First-principles data

hybrid DFT (HSE06) gives triclinic Rb2IBr8 (P-1, no. 2) a theoretical band gap of 0.72 eV.
DFT (r2SCAN) predicts that monoclinic IrRh2Ca8 (Cm, no. 8) has a theoretical band gap of 0.00 eV.
DFT (r2SCAN) gives SrAg2In4 (Pnma) a theoretical band gap of 0.00 eV.
DFT (r2SCAN) predicts that RbBa2Mg2F9 (R3m) has a theoretical band gap of 8.25 eV.
hybrid DFT (HSE06) predicts that triclinic MnFe5P6O24 (P1, no. 1) has a theoretical band gap of 2.37 eV.
hybrid DFT (HSE06) gives Sr2(PO4)I (P21/c) a theoretical band gap of 5.37 eV.
hybrid DFT (HSE06) gives PtSi64 (P-43m) a theoretical band gap of 0.72 eV.
DFT (r2SCAN) gives monoclinic IrNi3V (Cm, no. 8) a theoretical band gap of 0.00 eV.
hybrid DFT (HSE06) predicts that NaAuUTe3 (Cmcm) has a theoretical band gap of 1.06 eV.
hybrid DFT (HSE06) predicts that rhombohedral NpBi3Cs3Se8 (R-3m, no. 166) has a theoretical band gap of 1.93 eV.
hybrid DFT (HSE06) predicts that orthorhombic BiBaO2Cl (Cmcm, no. 63) has a theoretical band gap of 4.34 eV. Experimentally, it has a band gap of 3.71 eV (powder, UV-vis diffuse reflectance).
hybrid DFT (HSE06) predicts that cubic Pu3PbTl4O12 (Im-3m, no. 229) has a theoretical band gap of 2.02 eV.
hybrid DFT (HSE06) predicts that Hf3Ni2Si4 (C2/m) has a theoretical band gap of 0.00 eV.
hybrid DFT (HSE06) predicts that monoclinic LiGeVO5 (P2_1/m, no. 11) has a theoretical band gap of 3.86 eV.
hybrid DFT (HSE06) gives monoclinic NpScLi2S4 (P2/m, no. 10) a theoretical band gap of 0.72 eV.
hybrid DFT (HSE06) gives Ba3In2P4 (C2/c) a theoretical band gap of 1.82 eV.